Computed values

When fcc Ru is calculated with MACE-MPA-0 (machine-learned potential), the volume is 14 Å³/atom. Measurements on Ru (P63/mmc) find a volume of 13.57 Å³/atom (diffraction). We ran LDA on CsCl-type YTl and found that its volume is 25 Å³/atom. Measurements on YTl (Pm-3m) find a volume of 26.39 Å³/atom (diffraction). We ran PET-OMat-S (machine-learned potential) on α-Ti in P6₃/mmc, No. 194 and found that its volume is 17 Å³/atom. When it is measured, the volume is 17.64 Å³/atom (diffraction). We ran PBEsol on scheelite-type HfGeO₄ and found that its volume is 10 Å³/atom. When HfGeO4 (I41/a) is measured, the volume is 10.34 Å³/atom (diffraction). We ran PBE on cubic BN (+2.4% uniaxial strain along [001]) and found that its volume is 6 Å³/atom. As measured, unstrained BN (F-43m) has a volume of 5.91 Å³/atom (diffraction). When AlB2-type ScB₂ (-1.6% biaxial strain in the (10-10) plane) is calculated with CHGNet 0.3.0 (machine-learned potential), the volume is 10 Å³/atom. When unstrained ScB2 (P6/mmm) is measured, the volume is 10.08 Å³/atom (diffraction). When rocksalt YSe is calculated with PBEsol, the volume is 23 Å³/atom. When it is measured, the volume is 23.19 Å³/atom (diffraction). We ran bond-order (force field) on sphalerite ZnTe (-0.5% biaxial strain in the (111) plane) and found that its volume is 27 Å³/atom. In the lab, unstrained ZnTe (F-43m) shows a volume of 28.22 Å³/atom (diffraction).